Calculated properties

* S3 Sb2, free-standing 2D crystal, both in-plane lattice constants changed by -1%: PBEsol ionization energy 5.74 eV
* O5 Sb1 Ta1 in I4mm: PBE (remark: doubtful) calculated band gap 1.85 eV
* ZrTiSe4 in Cmmm: HSE03 calculated band gap 0.22 eV
* Bi1 Ca2 O6 Ta1 in P2₁/c, at 4 GPa: PBEsol longest distance from Bi to its first shell of neighbours 2.230 Å, change in volume -3.398 %
* AgLi3H8N4 in I-4, +3% biaxial strain in the (001) plane: PBEsol energy relative to the unstrained cell 1.711 meV/atom, mean in-plane stress, positive in tension 1.375 GPa
* Cu5 Hg1 O6 Sb1 in P3̄1c: PBE density 7.366 g/cm³, mean distance to the nearest neighbour 1.973 Å, lattice constant a 5.792 Å, lattice constant c 11.42 Å, mean distance from the Cu site to its first shell of neighbours 1.969 Å
* GaAlNP in P3m1: PET-OMAD-S (machine-learned potential) shear modulus (Hill average) 51.98 GPa, Young's modulus (Hill average) 135.2 GPa, elastic constant C11 178.5 GPa, elastic constant C12 70.30 GPa, elastic constant C13 72.99 GPa, elastic constant C33 231.8 GPa
* βII-Li₃VO₄, at 3 GPa: PBEsol volume 10.1 Å³ per atom; vs observed: Li3VO4 (Pmn21) at ambient pressure: volume = 10.65 Å³/atom (diffraction)
* YAlBN3 in P3m1: LDA calculated smallest direct gap 1.978 eV
* Ga1 In1 Li2 O4 in C2/m: LDA (remark: doubtful: it includes the strain energy of another functional's geometry) formation energy -2.17 eV per atom
* Ag1 I1 O3 in P6₃: PBEsol density 5.804 g/cm³, mean distance to the nearest neighbour 1.962 Å, lattice constant a 5.829 Å, lattice constant c 5.498 Å, mean distance from the Ag site to its 6 nearest neighbours 2.452 Å; vs observed: Ag1 I1 O3 (orthorhombic, Pca21): density = 5.89 g/cm³
* SnSiGe2 in P3m1, +2.4% uniaxial strain along [11-20], other dimensions held: r2SCAN (remark: without LO-TO splitting) highest zone-center phonon 377 cm⁻¹
* Ru3IrO8 in Cmmm, +1% biaxial strain in the (010) plane: MACE-MPA-0 (machine-learned potential) volume 11.1 Å³ per atom
* wurtzite CdSe, at 2 GPa: HSE06@PBE calculated smallest direct gap 1.470 eV; vs observed: CdSe (wurtzite, P63mc) at ambient pressure: band gap = 1.75 eV (298 K)
* Ag3 Cu1 Ni2 Sn2 in Pm, (001)-plane biaxial strain: +2%: r2SCAN density of states within about 0.4 eV of the Fermi level 0.414 states/eV per atom, energy relative to the unstrained cell 5.107 meV/atom, mean in-plane stress, positive in tension 2.456 GPa
* LuMn4Al8 in I4/mmm, at 4 GPa: PBEsol volume 13.7 Å³ per atom